- ordered In0.5Al0.5Au (P4/mmm, #123): DFT (LDA) atomic volume 17.7 Å³/atom
- CV2 (P-3m1, #164): optB86b-vdW average DOS within approximately ±0.4 eV of the Fermi level 0.635 states/eV per atom, ħω_p (directional average) 2.463 eV, basal-plane Drude plasma energy ħω_p 2.401 eV, intraband plasma energy for polarisation parallel to the c axis 2.583 eV, orientation-averaged ρλ product 23.75 10⁻¹⁶ Ω m², bulk resistivity × MFP, basal plane 25.05 10⁻¹⁶ Ω m²
- BiSnIn2Pd (P3m1, #156): SG4 atomic volume 25.3 Å³/atom
- TiHfSi (P4/nmm, #129), +1.6% strain applied along the [110] axis: MACE-MPA-0 (machine-learned potential) lowest Γ-point phonon frequency excluding acoustic modes (imaginary reported as negative) 92.14 1/cm
- triclinic magnesium pyrovanadate, +0.8% strain applied along the [100] axis: DFT-PBEsol static dielectric constant κ 12.6; vs lab value: unstrained Mg2V2O7 (P-1): static permittivity = 10.5 (polycrystal, microwave dielectric measurement)
- GaInBaTe4 (P-42m, #111): DFT-r2SCAN CBM effective mass 0.25 m_0
- CuLiF2 (R-3m, #166): DFT (LDA) calculated lowest direct band-gap energy E_dir 2.617 eV
- GaAl5Sb6 (P-4m2): PET-OMAD-S+D3(BJ) (machine-learned potential) atomic volume 28.1 Å³/atom
- TiHgCu2SSe3 (Cm, #8): DFT-PBEsol atomic volume 21.9 Å³/atom
- SnZnMgO4 (Imma, #74): AK13 (remark: doubtful) directional harmonic mean hole mass ⟨1/m_h*⟩⁻¹ 1.404 m_0
- B20 RuGe (P213, #198), +0.5% strain applied along the [110] axis: DFT-r2SCAN (remark: without LO-TO splitting) highest-frequency Γ mode without LO–TO splitting 299 1/cm
- zinc(II) oxide (P63mc, #186): r2SCAN+D4 calculated energy band gap 1.18 eV; vs lab value: ZnO (phase not stated): band gap = 3.2 eV (near room temperature)
- AgIn2 (Fm-3m): DFT-PBEsol lowest Γ-point phonon frequency excluding acoustic modes (imaginary reported as negative) 106.8 1/cm, λ 0.446, electron mean free path at 300 K 13.76 nm
- ordered Cd0.4Hg0.4Zn0.2Se (R3m, #160): PET-OMat-S (machine-learned potential) arithmetic mean of the Voigt and Reuss shear moduli 16.17 GPa, polycrystalline Young's modulus (Hill) 43.22 GPa, C11 68.69 GPa, C12 32.28 GPa, C13 29.36 GPa, C33 78.41 GPa
- Ti2PdAg (Fm-3m): r2SCAN+rVV10 average DOS within approximately ±0.2 eV of the Fermi level 0.991 states/eV per atom, average band velocity magnitude at E_F 3.129 10⁵ m/s, spin polarization near the Fermi level 33.07 %, maximum spin magnetic moment on a single atom 0.929 μB
- MgGa2SnN4 (I-42m): PET-OMAD-S (machine-learned potential) (remark: without LO-TO splitting) highest-frequency Γ mode without LO–TO splitting 641 1/cm